Computed values

Task: estimate the Stillinger-Weber (force field) result for Hg<sub>2</sub>ZnSTe<sub>2</sub> (space group P3m1, No. 156) (remark: without LO-TO splitting).
Answer: highest-frequency Γ mode without LO–TO splitting 394 cm-1

Task: estimate the DFT (PBE) result for LaYSc2O6 (space group P-3m1).
Answer: average volume per atom 14.5 Å^3/atom

Q: What does DFT-LDA give for Ag<sub>2</sub>In<sub>2</sub>SbF (space group P4mm, No. 99) (pressure: 10 GPa)?
A: The unit-cell edge length a is 4.032 Å, the unit cell dimension c is 6.687 Å, the volumetric mass density is 8.953 g/cm³, the average nearest-neighbour interatomic distance is 2.478 Å and the average first-shell bond length around the Sb site is 2.535 Å.

Task: estimate the EAM (force field) result for L10 NiCu.
Answer: modulus of rigidity (Hill average) 74.54 GPa, modulus of elasticity (Hill average) 190.9 GPa, C<sub>11</sub> 270.2 GPa, C<sub>12</sub> 52.91 GPa, C<sub>13</sub> 115.8 GPa and C<sub>33</sub> 198.2 GPa
Experimentally, Cu0.5Ni0.5 (alloy, Fm-3m) has a Young's modulus of 200 GPa (film, homogeneous annealed foil, (111) texture, in-plane, microtensile test).

Q: What does TPSS give for HgZn<sub>4</sub>S<sub>3</sub>Se<sub>2</sub> (space group Cm, No. 8) (remark: doubtful: it includes the strain energy of another functional's geometry)?
A: The enthalpy of formation is -0.57 eV/atom.

Q: What does SevenNet-l3i5 (machine-learned potential) give for Ag<sub>3</sub>Bi<sub>2</sub>SbSe<sub>6</sub> (space group P-3m1, No. 164)?
A: The C<sub>44</sub> is 15.59 GPa, the VRH Poisson's ratio is 0.375, the longitudinal sound speed in the polycrystalline material is 3.208 km s⁻¹, the S-wave velocity of the polycrystalline material is 1.435 km s⁻¹ and the Debye characteristic temperature from elastic data is 164.9 K.

Q: What does vdW-DF-C09 give for LiCo<sub>3</sub>O<sub>6</sub> (space group C2/m, No. 12) (+2% biaxial strain parallel to (001))?
A: The average volume per atom is 9.8 Å^3/atom.

Q: What does DFT (PBEsol) give for Fe<sub>9</sub>PtSn<sub>2</sub> (space group Cmmm, No. 65)?
A: The total magnetic moment per atom is 1.76 μ_B/atom.

Q: What does DFT-LDA give for NiCu<sub>3</sub> (space group R-3m, No. 166) (-2% biaxial strain parallel to (0001))?
A: The average volume per atom is 10.3 Å^3/atom.

Task: estimate the PET-OMAD-S (machine-learned potential) result for Cu<sub>5</sub>Hg (space group P3m1, No. 156).
Answer: modulus of rigidity (Hill average) 33.62 GPa, modulus of elasticity (Hill average) 92.98 GPa, C<sub>11</sub> 181.8 GPa, C<sub>12</sub> 130.3 GPa, C<sub>13</sub> 92.65 GPa and C<sub>33</sub> 197.0 GPa

Task: estimate the PET-OMat-S (machine-learned potential) result for In<sub>4</sub>AlP<sub>5</sub> (space group R3m, No. 160).
Answer: average volume per atom 25.2 Å^3/atom

Task: estimate the DFT (PBE) result for Mg<sub>5</sub>Hg<sub>3</sub>S<sub>4</sub>Se<sub>4</sub> (space group R3m, No. 160).
Answer: unit-cell edge length a 4.207 Å, unit cell dimension c 82.58 Å, volumetric mass density 4.595 g/cm³, average nearest-neighbour interatomic distance 2.552 Å, shortest Mg–neighbor distance in the first coordination shell 2.466 Å and distance from magnesium to the furthest atom in its first coordination sphere 2.600 Å

Task: estimate the PET-OMat-S (machine-learned potential) result for ZrVTi2Si4 (space group Pmmm) (remark: without LO-TO splitting).
Answer: highest-frequency Γ mode without LO–TO splitting 394 cm-1

Task: estimate the PET-OMat-S (machine-learned potential) result for Ag3CuAu2Sn2 (space group Pm).
Answer: modulus of rigidity (Hill average) 16.84 GPa, modulus of elasticity (Hill average) 47.01 GPa, VRH Poisson's ratio 0.395, longitudinal sound speed in the polycrystalline material 2.949 km s⁻¹, S-wave velocity of the polycrystalline material 1.227 km s⁻¹ and Debye characteristic temperature from elastic data 155.2 K

Q: What does DFT (PBE) give for SnSiO<sub>4</sub> (space group F-43m, No. 216)?
A: The VRH Poisson's ratio is 0.402, the longitudinal sound speed in the polycrystalline material is 7.210 km s⁻¹, the S-wave velocity of the polycrystalline material is 2.915 km s⁻¹ and the Debye characteristic temperature from elastic data is 346.5 K.

Q: What does DFT (PBEsol) give for ScInB<sub>2</sub>O<sub>6</sub> (space group R-3, No. 148) (under uniaxial strain of +1.2% in the [1-100] direction)?
A: The mean lateral strain ε<sub>lat</sub> is -0.420 %.

Task: estimate the PET-OMat-S (machine-learned potential) result for Nb<sub>3</sub>Mo<sub>3</sub>NiAl (space group Pmm2, No. 25).
Answer: modulus of rigidity (Hill average) 76.30 GPa, modulus of elasticity (Hill average) 201.2 GPa, VRH Poisson's ratio 0.318, longitudinal sound speed in the polycrystalline material 5.822 km s⁻¹, S-wave velocity of the polycrystalline material 3.006 km s⁻¹ and Debye characteristic temperature from elastic data 397.4 K

Q: What does SevenNet-l3i5 (machine-learned potential) give for In<sub>5</sub>Al<sub>3</sub>N<sub>8</sub> (space group C2/m, No. 12)?
A: The average volume per atom is 11.4 Å^3/atom.

Q: What does vdW-DF-C09 give for SiGe (space group Cm)?
A: The theoretical band gap is 0.48 eV.
In the lab, Si0.5Ge0.5 (alloy, amorphous) shows an optical gap of 1.45 eV (film, hydrogenated a-Si,Ge:H, about 50 at.% Ge, glow discharge, Tauc plot).

Task: estimate the DFT (PBEsol) result for ScTaPd6 (space group P4/mmm) (+1.5% uniaxial strain along [001]).
Answer: E(ε) − E(0) 1.971 meV atom⁻¹ and uniaxial stress (tension positive) 3.063 GPa

Q: What does PBE+D3(BJ) give for Li<sub>2</sub>Be<sub>2</sub>CS (space group P4mm, No. 99)?
A: The lowest zone-center optical phonon frequency (negative if imaginary) is 205.4 cm-1.

Q: What does DFT (PBEsol) give for Cu8O3S (space group P-42m) (-2% uniaxial strain along [110])?
A: The unit-cell edge length a is 4.337 Å, the unit cell dimension c is 8.945 Å, the volumetric mass density is 5.813 g/cm³, the average nearest-neighbour interatomic distance is 1.857 Å, the shortest Cu–neighbor distance in the first coordination shell is 1.828 Å and the distance from copper to the furthest atom in its first coordination sphere is 1.843 Å.

Task: estimate the DFT (PBEsol) result for InAlSe<sub>3</sub> (space group Cm, No. 8).
Answer: orientationally averaged effective hole mass (harmonic average) 0.699 m₀

Q: What does r2SCAN meta-GGA give for CoCuSi<sub>2</sub> (space group Pmn2<sub>1</sub>, No. 31) (constrained to the CoCuGe<sub>2</sub> lattice)?
A: The density of electronic states g(E) within roughly 0.2 eV on either side of the Fermi level is 0.444 states/eV per atom.

Task: estimate the DFT (PBE) result for NaLaS2 (space group R-3m).
Answer: average volume per atom 26.0 Å^3/atom

Task: estimate the DFT-LDA result for AlInGa6P2As6 (space group Cm) (+1.5% shear strain between [100] and [010]).
Answer: theoretical band gap 0.54 eV

Q: What does DFT-LDA give for CaCu<sub>5</sub> (space group P6/mmm, No. 191) (+0.5% biaxial strain parallel to (0001))?
A: The density of electronic states g(E) within roughly 0.2 eV on either side of the Fermi level is 0.417 states/eV per atom.

Q: What does DFT-LDA give for Mg<sub>2</sub>Co<sub>3</sub>Ni<sub>3</sub>C<sub>2</sub> (space group P-4m2, No. 115) (-3% biaxial strain parallel to (001))?
A: The unit-cell edge length a is 3.598 Å, the unit cell dimension c is 7.589 Å, the volumetric mass density is 7.194 g/cm³, the average nearest-neighbour interatomic distance is 1.968 Å, the shortest Ni–neighbor distance in the first coordination shell is 1.800 Å and the distance from nickel to the furthest atom in its first coordination sphere is 1.887 Å.

Task: estimate the WC result for a sheet of CoCl2 (+1% uniaxial strain along a shortest lattice vector).
Answer: largest atomic spin magnetic moment 2.486 μ_B

Task: estimate the WC result for vacancy-ordered double perovskite Cs<sub>2</sub>PtI<sub>6</sub> (-1.2% biaxial strain parallel to (001)).
Answer: theoretical smallest valence-to-conduction band gap at the same k-point 0.436 eV
When unstrained Cs2PtI6 (Fm-3m) is measured, the optical gap is 1.3 eV (powder, UV-vis-NIR with integrating sphere).

Q: What does DFT-LDA give for KZn2Al2 intermetallic (space group I4/mmm, tetragonal)?
A: The density of electronic states g(E) within roughly 0.2 eV on either side of the Fermi level is 0.462 states/eV per atom.

Task: estimate the PET-OMAD-S (machine-learned potential) result for TaWMo<sub>2</sub> (space group P2/m, No. 10).
Answer: enthalpy of formation -0.07 eV/atom